Computed values

| Crystal | Symmetry | Functional | Result | observed |
|---|---|---|---|---|
| PtSe2 (platinum diselenide) | P-3m1 | optB86b-vdW | lattice parameter along the a axis 3.781 Å; unit-cell parameter c 4.990 Å | a = 3.724, c = 5.062 Å (trigonal, C6) |
| In3Ce | Pm-3m | GGA-PBE | lattice parameter along the a axis 4.716 Å | a = 4.68 Å (AuCu3 type) |
| tetragonal barium carbide | I4/mmm | HSE06+D3 | lattice parameter along the a axis 4.315 Å; unit-cell parameter c 7.160 Å | a = 4.4, c = 7.06 Å (C11 type) |
| full-Heusler SnZrNi2 | - | HSEsol | lattice parameter along the a axis 6.198 Å | a = 6.276 Å (diffraction) |
| hexagonal cerium(III) oxide | - | r²SCAN+D4 | lattice parameter along the a axis 3.864 Å; unit-cell parameter c 6.043 Å | a = 3.884, c = 6.046 Å (trigonal A-type sesquioxide, 2 K, neutron powder diffraction) |
| BiCsGeS4 | P21/c | r²SCAN0 | lattice parameter along the a axis 6.627 Å; unit-cell parameter b 7.035 Å; unit-cell parameter c 19.214 Å; ∠(a, c) 111.11 degrees | - |
| Na2WO4 | Fd-3m | GGA-PBEsol | lattice parameter along the a axis 9.120 Å | a = 9.13 Å (spinel, 298 K) |
| fluorite-type Ga2Au | - | GGA-PBE | lattice parameter along the a axis 6.210 Å | a = 6.06 Å (C1 (fluorite or antifluorite type)) |
| Mn3O4 | I41/amd | GGA-PBE | lattice parameter along the a axis 5.754 Å; unit-cell parameter c 9.570 Å | a = 5.763, c = 9.469 Å (tetragonal spinel, 298 K, synchrotron powder XRD) |
| BaY2CuO5 (Y211) | Pnma | r²SCAN0 | lattice parameter along the a axis 12.117 Å; unit-cell parameter b 5.637 Å; unit-cell parameter c 7.111 Å | a = 12.176, b = 5.659, c = 7.133 Å (diffraction, on the paper's own axes) |
| SnGa4Se7 | Pc | r2SCAN meta-GGA | lattice parameter along the a axis 7.645 Å; unit-cell parameter b 6.742 Å; unit-cell parameter c 13.155 Å; ∠(a, c) 106.49 degrees | a = 7.577, b = 6.666, c = 13.023 Å (293 K, X-ray diffraction, on the paper's own axes) |
| K2CaC2O6 | R-3m | BLYP | lattice parameter along the a axis 5.470 Å; unit-cell parameter c 18.939 Å | a = 5.382, c = 18.156 Å (bütschliite) |
| calomel (mercurous chloride) | - | HSE06+D3 | lattice parameter along the a axis 4.443 Å; unit-cell parameter c 10.960 Å | a = 4.482, c = 10.91 Å (β) |
| TlBiS2 (thallium bismuth sulfide) | R-3m | GGA-PBE | lattice parameter along the a axis 4.157 Å; unit-cell parameter c 22.355 Å | a = 4.15 Å (rhombohedral) |
| vysotskite (palladium sulfide) | - | vdW-DF3-opt2 | lattice parameter along the a axis 6.463 Å; unit-cell parameter c 6.635 Å | a = 6.43, c = 6.63 Å (tetragonal) |
| Rh3Ce | Pm-3m | GGA-PBEsol | lattice parameter along the a axis 3.999 Å | a = 4.02 Å (Cu3Au type) |